Calculated properties

crystal; space group; system; method; remark; result; observed
AgVO3 (silver metavanadate); P1; point defect Hg_Ag (site 2 of 4), 1 in 8; DFT-r2SCAN; -; "total spin moment per cell 1 Bohr magnetons; maximum atom-resolved spin moment 0.210 Bohr magnetons"; -
EuLaI4; C2/c; point defect S_I (site 2 of 2), 1 in 16; DFT-PBEsol; -; "lattice constant a 9.959 Å; unit-cell edge length b 14.46 Å; c-axis length 7.354 Å; mean dopant-site bond length (CN = 4) 2.860 Å; atomic volume change ΔΩ/Ω0 -1.858 %"; -
PtAgBi6; R-3; -; DFT-r2SCAN; without LO-TO splitting; maximum zone-center phonon frequency (no LO-TO splitting) 129 cm⁻¹; -
ZrSnS4 (110); Imma; 10.3 Å film; DFT-r2SCAN; -; "mean NN distance 2.454 Å; z_max − z_min of the slab's atomic positions 8.665 Å; minimum nearest-neighbour distance 2.391 Å"; -
perovskite lanthanum yttrium oxide; -; point defect Ba_Y, 25% Ba; SCAN+rVV10; -; "total spin moment per cell 1 Bohr magnetons; maximum atom-resolved spin moment 0.470 Bohr magnetons"; -
CuCr2Se4; Fd-3m; -; PET-OMat-S (machine-learned potential); -; V/N 20 Å³/atom; volume 19.72 Å³/atom (293 K, diffraction)
Pt3In2; P63/mmc; Hg substituting for In (site 2 of 3), 1 in 16; DFT-r2SCAN; -; near-Fermi-level density of states (DOS, window half-width ≈ 0.4 eV) 0.266 states/eV per atom; -
B1 gallium nitride (110); -; 13.4 Å film; DFT-HSE06; -; calculated lowest direct bandgap 1.040 eV; bulk GaN (wurtzite, P63mc): band gap 3.4 eV (at Γ)
MgFeF4 (001); C2/c; 3.6 Å film; DFT-r2SCAN; -; electron affinity (EA) 4.0 eV; -
NbSe2Cl2; P-1; point defect W_Nb, 1 in 6; r2SCAN+D3(BJ); -; "total spin moment per cell 1 Bohr magnetons; maximum atom-resolved spin moment 0.211 Bohr magnetons"; -
BiIn3S6; P21/m; (010) surface, 5.8 Å film; DFT-r2SCAN; -; γ_surf 0.7 J/m^2; -
SiP; Pnnm; -; PET-MAD-S 1.6 (machine-learned potential); -; V/N 21 Å³/atom; SiP (Cmc21): volume 20.64 Å³/atom (293 K, diffraction)
Sr3Zn3SiGe2; R32; -; DFT-HSE06; -; "polycrystalline longitudinal elastic wave velocity vl 4.581 km s⁻¹; S-wave velocity of the polycrystalline material 2.807 km s⁻¹; elastic Debye temperature θD 316.1 K"; -
Y2PtPd5; Pbam; -; OFR2; -; near-Fermi-level density of states (DOS, window half-width ≈ 0.4 eV) 0.608 states/eV per atom; -
Sr4Au2N; I4/mmm; point defect V_Sr× (10-fold site), 35-atom cell; DFT-PBEsol; -; near-Fermi-level density of states (DOS, window half-width ≈ 0.4 eV) 0.504 states/eV per atom; -
SrBi2S4; R-3m; point defect Sn_Bi, 1 in 8; HSE06+D3(BJ); doubtful; calculated largest gap near EF 0.551 eV; -
Mg14CuBi; P-6m2; -; DFT-PBEsol; -; near-Fermi-level density of states (DOS, window half-width ≈ 0.4 eV) 0.427 states/eV per atom; -
AgAlO2 (silver aluminate); Pna2_1; point defect Nb_Al, 1 in 8; DFT-r2SCAN; doubtful; substitution energy 2.2 eV; -
MgScRhZn; F-43m; (110) surface, 11.3 Å film; MACE-MPA-0 (machine-learned potential); -; γ_surf 1.1 J/m^2; -
Ti2MoAu; P4/mmm; -; r2SCAN+SOC; -; "near-Fermi-level density of states (DOS, window half-width ≈ 0.2 eV) 0.757 states/eV per atom; average Fermi velocity 3.335 10⁵ m/s"; -
MoPt4 (100); I4/m; 6.2 Å film; GAM; -; near-Fermi-level density of states (DOS, window half-width ≈ 0.2 eV) 1.161 states/eV per atom; -
SrCa6Mg2; P4/mmm; point defect V_Sr×, 36-atom cell; DFT-HSE06; -; near-Fermi-level density of states (DOS, window half-width ≈ 0.4 eV) 0.873 states/eV per atom; -
Mg5ZnGa6 (001); Immm; 12.7 Å film; DFT-r2SCAN; -; γ_surf 0.7 J/m^2; -
Ba3Ga2; C2/c; -; optPBE-vdW; -; calculated energy band gap 0.0 eV; -
GaAl2N3; C2/m; point defect P_N (site 1 of 4), 1 in 18; DFT-HSE06; -; "calculated largest gap near EF 2.808 eV; calculated HOMO-LUMO gap 2.808 eV"; GaAl2N3 (alloy, P63mc): band gap 4.87 eV (film, optical transmittance and reflectance)
Cs2CO3 (cesium carbonate); P2_1/c; point defect N_O (site 1 of 3), 1 in 12; DFT-HSE06; doubtful; calculated largest gap near EF 3.556 eV; -
YPd2Cu; Fmmm; -; DFT-r2SCAN; -; V/N 17 Å³/atom; -
Ir4P3N5; P1; -; DFT-HSE06; -; mean nearest-neighbor distance dNN(P) 1.647 Å; -
ZnIn2Se4 (zinc indium selenide); P-42m; -; DFT-HSE06; -; V/N 28 Å³/atom; ZnIn2Se4 (I-4): volume 26.60 Å³/atom (diffraction)
KAg3ZrSe4; P-43m; -; DFT-r2SCAN; -; calculated energy band gap 1.5 eV; -
CaAg3In (100); I4mm; 4.1 Å film; HISS+SOC; -; vacuum work function 3.5 eV; -
RbEuS2 (11-20); R-3m; 4.1 Å film; MACE-MPA-0 (machine-learned potential); -; γ_surf 0.5 J/m^2; -